DFT results

monoclinic Bi1 Ge2 Sb1 Se5 [Cm, #8], uniaxially strained by -0.5% along [100] / DFT-r2SCAN (remark: without LO-TO splitting) / ω<sub>max</sub>(Γ) 207 cm⁻¹
α-carbon monoxide, P = 0.5 GPa / r2SCAN+D3(BJ) (remark: without LO-TO splitting) / ω<sub>max</sub>(Γ) 2193 cm⁻¹ [experiment: CO (P213) at ambient pressure: highest zone-centre phonon = 2139 cm⁻¹ (Raman scattering)]
rhombohedral H1 I1 O1 Zr1 [R-3m, #166], P = 4 GPa / PET-OMAD-S+D3(BJ) (machine-learned potential) (remark: without LO-TO splitting) / ω<sub>max</sub>(Γ) 1341 cm⁻¹
IrPtGe4 [P4/mmm] / DFT-PBEsol (remark: without LO-TO splitting) / ω<sub>max</sub>(Γ) 227 cm⁻¹
hexagonal Al1 Ga1 Zr6 [P-6m2, #187] / DFT-PBEsol (remark: without LO-TO splitting) / ω<sub>max</sub>(Γ) 264 cm⁻¹
monoclinic Mg1 S4 Zn3 [C2/m, #12], using the MgCd<sub>3</sub>S<sub>4</sub> cell parameters / DFT-PBEsol (remark: without LO-TO splitting) / ω<sub>max</sub>(Γ) 278 cm⁻¹
tetragonal Al4 Fe1 Hf3 [P4/mmm, #123] / DFT-r2SCAN (remark: without LO-TO splitting) / ω<sub>max</sub>(Γ) 412 cm⁻¹
NbPt2 [Immm], +4.5% shear strain between [100] and [001] / PET-OMAD-S (machine-learned potential) (remark: without LO-TO splitting) / ω<sub>max</sub>(Γ) 199 cm⁻¹
Na2RuO2Cl4 [I4/mmm] / MACE-MPA-0 (machine-learned potential) (remark: without LO-TO splitting) / ω<sub>max</sub>(Γ) 877 cm⁻¹
cubic Fe3 Mn1 [Pm-3m, #221] / MACE-MPA-0 (machine-learned potential) (remark: without LO-TO splitting) / ω<sub>max</sub>(Γ) 162 cm⁻¹
rhombohedral Be3 Cd1 S2 Se2 [R3m, #160] / DFT-PBEsol (remark: without LO-TO splitting) / ω<sub>max</sub>(Γ) 613 cm⁻¹
orthorhombic Ge1 O8 Si1 Sn2 [Cmmm, #65] / DFT-PBEsol (remark: without LO-TO splitting) / ω<sub>max</sub>(Γ) 801 cm⁻¹